DFT results

NTi2 [P-31m, no. 162], (10-11)-oriented surface, t_film = 12.9 Å
functional: HISS
work function: 2.81 eV

Mg3Rh4W [I4/mmm, no. 139]
functional: PBEsol
volume: 14.6 Å³/atom

AsBaCu [I4_1md, no. 109], (100)-oriented surface, t_film = 4.4 Å
functional: optPBE-vdW
ionization potential: 2.29 eV

Ge6Se8Sn [R-3, no. 148], nanosheet, number of layers: 1
functional: HISS
electron affinity: 4.66 eV

Cs4La4SSe3Te4 [R3m, no. 160]
functional: PBEsol
bulk modulus: 31 GPa

delafossite CuO2Sc [R-3m, no. 166]
functional: HSE06
calculated widest gap near the Fermi level: 3.603 eV
calculated gap between filled and empty levels: 3.603 eV
measured: optical gap 3.88 eV (3-layer polytype, powder, UV-vis absorption spectra)

C8P4Sn4Ti15W [P3m1, no. 156]
functional: HISS
density of states within about 0.4 eV of the Fermi level: 0.269 states/eV per atom

Ge2SiSn [P-3m1, no. 164], (10-10)-oriented surface, slab thickness 3.6 Å, H-passivated
functional: HSE06
ionization potential: 5.13 eV

InGa2P3 [C2/m], (100) surface, 11.9 Å film
functional: MS-B86bl
electron affinity: 3.91 eV

Ca2HN [R-3m, no. 166], V_H[0] defect, 28-atom supercell
functional: TM
net spin moment of the cell: 1 μB
largest spin moment on one atom: 0.020 μB

AlFeH6Na [P312, no. 149]
functional: r2SCAN
lattice constant a: 4.269 Å
lattice constant c: 5.062 Å

K2CuO2 [I4/mmm], (100) surface, 7.7 Å film
functional: LDA
remark: doubtful
work function: 3.48 eV

AgS7Sc5Se [R3m, no. 160]
functional: N12
formation energy: -1.53 eV/atom

Ga4SSeTe2, V_Ga[0] defect (site 7 of 8) in a sheet, pure-element reservoirs, 32-atom supercell
functional: PBEsol+D3(BJ)
remark: doubtful: it includes the strain energy of another functional's geometry
formation energy: 2.79 eV

AgCl3Na2 [I4/mmm, no. 139], O_i[0] defect, pure-element reservoirs, 30-atom supercell
functional: MACE-MPA-0 (machine-learned potential)
formation energy: 0.98 eV

Mg6IrZn [I4/mmm]
functional: LDA
elastic constant C33: 61.39 GPa
elastic constant C44: 62.91 GPa
Poisson's ratio (Hill average): 0.285

ZrSnS2Se2 [C2/m], Bi substituting for Se (next to 1 Sn and 2 Zr), 1 in 8
functional: LDA
remark: doubtful: it includes the strain energy of another functional's geometry
substitution energy: 0.59 eV

As4Ca3Cu2Ni2 [P-3m1, no. 164], Hf_Ca defect (next to 6 As and 6 Cu), 1 out of 9
functional: BEEF-vdW
density of states within about 0.4 eV of the Fermi level: 0.437 states/eV per atom

As2Ni4Sc [P4_2/mnm, no. 136]
functional: PBEsol
calculated band gap: 0.00 eV

AlCaPdSi2 [I-4m2, no. 119], (100)-oriented surface, t_film = 4.1 Å
functional: HSE06
remark: doubtful: it includes the strain energy of another functional's geometry
surface energy: 1.17 J/m2

AlTi3 [P6_3/mmc, no. 194], Pd_Al defect, 1 out of 6
functional: r²SCAN+rVV10
substitution energy: 0.69 eV

ClCrO [Pmmn, no. 59], nanosheet, number of layers: 1
functional: r²SCAN+rVV10
largest spin moment on one atom: 2.910 μB

La4Al3InO4 [I4mm]
functional: N12
calculated band gap: 0.00 eV

MnN2W [P6_3/mmc, no. 194]
functional: PBEsol
density of states within about 0.4 eV of the Fermi level: 0.432 states/eV per atom
spin polarisation near the Fermi level: -6.15 %
largest spin moment on one atom: 2.225 μB

Ag8In3 [C2/m, no. 12]
functional: PBEsol
volume: 17.9 Å³/atom

CdZn5S5Se [Cm], neutral Se-on-S antisite (site 4 of 5), 36-atom cell
functional: MGGAC
calculated widest gap near the Fermi level: 2.594 eV
calculated gap between filled and empty levels: 2.594 eV

HfN5Ti2Zr2 [I4mm, no. 107], Ti_Zr[0] defect (site 2 of 2), pure-element reservoirs, 50-atom supercell
functional: OFR2
remark: doubtful: it includes the strain energy of another functional's geometry
formation energy: 0.10 eV

MgTe3Zn2 [Cc, no. 9], (010)-oriented surface, t_film = 13.2 Å
functional: HSE06
ionization potential: 5.86 eV

NbMo3Se8 [P-6m2], As substituting for Se (site 2 of 4), 1 in 24
functional: TPSS
density of states within about 0.4 eV of the Fermi level: 0.348 states/eV per atom

CdO3Sr2 [Imm2, no. 44], Sr_Cd[0] defect, pure-element reservoirs, 30-atom supercell
functional: MACE-MPA-0 (machine-learned potential)
formation energy: -3.52 eV

HfRhRuZr [F-43m, no. 216], Zr_Hf[0] defect, 32-atom supercell
functional: r2SCAN
mean outward shift of the defect site's first shell of neighbours: 0.020 Å
largest shift of a host atom: 0.032 Å

BiInS2Te [Pm, no. 6]
functional: HSE06+D3(BJ)
remark: doubtful
hole mass (harmonic mean over directions): 0.509 m_e
energy of mixing from BiInS3 and BiInTe3 in the R3m structure: 45.06 meV/atom